Computed values

## Bi1 Br6 Cs2 Cu1 in P4/mmm, no. 123
PET-MAD-S 1.6 (machine-learned potential) results
volume: 34.8 Å³ per atom

## Ge2Ta2O7 in Fd-3m
MACE-MPA-0 (machine-learned potential) results
volume: 13.2 Å³ per atom

## Se1 Sn1 Sr3 in P3m1, no. 156
r2SCAN results
volume: 39.0 Å³ per atom

## Nb1 S1 Se1 in P-6m2, no. 187, biaxial ε_∥ = -0.75%, (0001) plane
GFN1-xTB (tight binding) results
volume: 16.1 Å³ per atom

## Cu2 Ga1 O4 Sc1 in P-3m1, no. 164, P = 12 GPa
MACE-MPA-0+D3(BJ) (machine-learned potential) results
volume: 11.1 Å³ per atom

## Co1 Ge1 Ni1 Si1 in Pmc21, no. 26, [100] axis strained uniaxially by +1.5%
PBEsol results
volume: 12.3 Å³ per atom

## Fe1 Mn5 Sn2 in Amm2, no. 38, biaxial ε_∥ = -2.4%, (010) plane
PET-OMat-S (machine-learned potential) results
volume: 13.5 Å³ per atom

## titanium monosilicide (TiSi) in Cmmm, no. 65, biaxial ε_∥ = +1.5%, (001) plane
LDA results
volume: 14.0 Å³ per atom

## CuS in P42/mmc
PBE+D4 results
volume: 17.8 Å³ per atom
measured: CuS (P63/mmc): volume = 16.97 Å³/atom (diffraction)

## cubic ScPb2TaO6
SevenNet-0 (machine-learned potential) results
volume: 13.8 Å³ per atom

## Al5 W1 in P6322, no. 182, [0001] axis strained uniaxially by +1.6%
EAM (force field) results
volume: 17.0 Å³ per atom

## α-tungsten disilicide
SCAN results
volume: 13.3 Å³ per atom
measured: volume = 13.48 Å³/atom (diffraction)

## Nb1 Ta1 W2 in F-43m, no. 216, P = 12 GPa
PW91 results
volume: 16.2 Å³ per atom

## Pt1 S4 Ta1 in P2/m, no. 10
r²SCAN+D3(BJ) results
volume: 19.9 Å³ per atom

## Cu1 In1 in Pm-3m, no. 221
PBE results
volume: 18.0 Å³ per atom

## CoAl in R-3m
CHGNet 0.3.0 (machine-learned potential) results
volume: 13.1 Å³ per atom

## Ag1 Ta3 W4 in Pm, no. 6
PET-OMat-S (machine-learned potential) results
volume: 17.0 Å³ per atom

## Co3 Fe5 Pt2 in R-3m, no. 166
PBE results
volume: 12.7 Å³ per atom

## C1 N5 Ti6 in P2/m, no. 10
GFN1-xTB (tight binding) results
volume: 9.3 Å³ per atom

## Al1 Fe2 Mn1 in I4/mmm, no. 139, P = 3 GPa
PET-OMat-S (machine-learned potential) results
volume: 11.3 Å³ per atom

## Li3V3S5Se in Cm, +0.75% biaxial strain in the (001) plane
PBEsol results
volume: 14.9 Å³ per atom

## EuCaMn4P4 in P2/m
MACE-MPA-0 (machine-learned potential) results
volume: 17.0 Å³ per atom

## Pb2SSe in R-3m, +1% biaxial strain in the (11-20) plane
PET-OMAD-S (machine-learned potential) results
volume: 27.4 Å³ per atom

## InSnTe2 in P4/mmm, +1% biaxial strain in the (001) plane
PBEsol results
volume: 30.7 Å³ per atom